MgYAuIn (F-43m) by PW91 -> density of states within about 0.2 eV of the Fermi level 0.348 states/eV per atom, mean Fermi velocity 8.180 10⁵ m/s
AlCu (R-3m, rhombohedral) by DFT (r2SCAN) -> density of states within about 0.2 eV of the Fermi level 0.291 states/eV per atom, mean Fermi velocity 9.700 10⁵ m/s, energy relative to the P-1 structure 115.3 meV/atom
AuZn₃ (R-3m, rhombohedral), constrained to the AuAg₃ lattice by DFT-PBE (remark: doubtful) -> density of states within about 0.2 eV of the Fermi level 0.321 states/eV per atom, mean Fermi velocity 10.54 10⁵ m/s
La₃Si₂ (P4/mbm, tetragonal), -1.6% equibiaxial strain in (001) by DFT-PBEsol -> density of states within about 0.2 eV of the Fermi level 1.120 states/eV per atom
WSbBi (Pmn2₁, orthorhombic) by DFT-PBEsol -> density of states within about 0.2 eV of the Fermi level 0.527 states/eV per atom
Cu₂AuSn (F-43m, cubic) by DFT-PBE -> density of states within about 0.2 eV of the Fermi level 0.247 states/eV per atom, mean Fermi velocity 10.27 10⁵ m/s
Mg₂B (P4₂/mnm, tetragonal) by DFT-PBE -> density of states within about 0.2 eV of the Fermi level 0.359 states/eV per atom
Ge, 2D sheet by DFT-PBEsol (remark: doubtful) -> density of states within about 0.2 eV of the Fermi level 0.142 states/eV per atom
GeSiCSn (Pmm2) by PBEsol+D3(BJ) -> density of states within about 0.2 eV of the Fermi level 0.287 states/eV per atom, mean Fermi velocity 8.153 10⁵ m/s
Ni₂Cu₂N (P4/mmm, tetragonal) by DFT (r2SCAN) (remark: doubtful) -> density of states within about 0.2 eV of the Fermi level 0.412 states/eV per atom, spin polarisation near the Fermi level -42.07 %
WReS₄, 2D sheet by PBEsol+SOC -> density of states within about 0.2 eV of the Fermi level 0.530 states/eV per atom
Mn2FeCo (P4/mmm) by DFT-PBE -> density of states within about 0.2 eV of the Fermi level 0.985 states/eV per atom, spin polarisation near the Fermi level 80.01 %, largest spin moment on one atom 2.710 μB
HfPtSe₂Te₂ (P2/m, monoclinic) by DFT-PBE (remark: doubtful) -> density of states within about 0.2 eV of the Fermi level 0.275 states/eV per atom
CuGaO₂ (Cmc2₁, orthorhombic), +0.5% equibiaxial strain in (001) by rev-vdW-DF2 (remark: doubtful) -> density of states within about 0.2 eV of the Fermi level 0.128 states/eV per atom
D019 V₃Sn by DFT-PBE -> density of states within about 0.2 eV of the Fermi level 1.294 states/eV per atom
CoCuAl2 (P4mm) by DFT-PBEsol -> density of states within about 0.2 eV of the Fermi level 0.420 states/eV per atom, mean Fermi velocity 4.571 10⁵ m/s, spin polarisation near the Fermi level -2.50 %, largest spin moment on one atom 0.665 μB
WP (I4₁md, tetragonal) by DFT (r2SCAN) -> density of states within about 0.2 eV of the Fermi level 0.507 states/eV per atom, mean Fermi velocity 4.946 10⁵ m/s, shear modulus (Hill average) 130.0 GPa, Young's modulus (Hill average) 333.1 GPa, elastic constant C11 438.5 GPa, elastic constant C12 183.3 GPa
SiSn (P63/mmc) by DFT-PBE -> density of states within about 0.2 eV of the Fermi level 0.550 states/eV per atom, mean Fermi velocity 9.780 10⁵ m/s, energy relative to the Cm structure 249.6 meV/atom
fcc Cu by RPBE -> density of states within about 0.2 eV of the Fermi level 0.311 states/eV per atom, mean Fermi velocity 10.79 10⁵ m/s, shear modulus (Hill average) 45.52 GPa, Young's modulus (Hill average) 121.5 GPa, elastic constant C11 153.8 GPa, elastic constant C12 106.7 GPa; vs measured: shear modulus = 45.4 GPa (polycrystal, 295 K, reviewed average of published measurements), Young's modulus = 124 GPa (wire), C11 = 168 GPa (single crystal, 300 K), C12 = 121.4 GPa (fcc)
Sn₂Zr₂CGe₃ (R3m, rhombohedral) by SCAN -> density of states within about 0.2 eV of the Fermi level 0.345 states/eV per atom
TiCoNi₂Si₄ (Pm, monoclinic) by DFT-PBEsol -> density of states within about 0.2 eV of the Fermi level 0.567 states/eV per atom
TiVI₆ (P-31m, trigonal), ε = +1% along [0001], all other strain components zero by LDA (VWN) -> density of states within about 0.2 eV of the Fermi level 0.740 states/eV per atom, spin polarisation near the Fermi level 65.96 %, largest spin moment on one atom 2.080 μB
TiAu₄ (I4/m, tetragonal) by DFT-PBEsol (remark: doubtful) -> density of states within about 0.2 eV of the Fermi level 0.498 states/eV per atom
Fe₃GeS₄O (P-6m2, hexagonal), +2.4% equibiaxial strain in (0001) by DFT-PBEsol -> density of states within about 0.2 eV of the Fermi level 1.000 states/eV per atom, spin polarisation near the Fermi level -59.69 %, largest spin moment on one atom 3.248 μB
Zn₂PbP₂ (P-4m2, tetragonal) by DFT (LDA) -> density of states within about 0.2 eV of the Fermi level 0.467 states/eV per atom
WReS₂Te₂ (P-6m2, hexagonal) by DFT-PBEsol -> density of states within about 0.2 eV of the Fermi level 0.423 states/eV per atom
TiWO₅ (Amm2, orthorhombic), -1.2% equibiaxial strain in (010) by DFT-PBE -> density of states within about 0.2 eV of the Fermi level 0.078 states/eV per atom, energy relative to the unstrained cell 5.817 meV/atom, mean in-plane stress, positive in tension -5.622 GPa
Si2CN (R-3m) by DFT (LDA) -> density of states within about 0.2 eV of the Fermi level 0.154 states/eV per atom, mean Fermi velocity 11.00 10⁵ m/s
CdNiGe2O4 (Cm), on the lattice of CdSnGe2O4 by DFT-PBE -> density of states within about 0.2 eV of the Fermi level 0.082 states/eV per atom, spin polarisation near the Fermi level 6.99 %, largest spin moment on one atom 1.526 μB
Ag3Sb (P-6m2) by DFT (r2SCAN) -> density of states within about 0.2 eV of the Fermi level 0.319 states/eV per atom, mean Fermi velocity 10.44 10⁵ m/s
LaBiFe₂O₆ (R32, rhombohedral), spin polarization neglected by LAK -> density of states within about 0.2 eV of the Fermi level 1.131 states/eV per atom
SrFeO₂ (P4/mmm, tetragonal), +0.8% equibiaxial strain in (001) by WC -> density of states within about 0.2 eV of the Fermi level 0.487 states/eV per atom, mean Fermi velocity 3.458 10⁵ m/s, spin polarisation near the Fermi level -62.94 %, largest spin moment on one atom 2.682 μB, energy relative to the unstrained cell 1.730 meV/atom, mean in-plane stress, positive in tension 2.385 GPa; vs measured: SrFeO2 (P4/mmm): ordered moment = 3.6 μB (for Fe, at 10 K, by neutron diffraction, on a powder)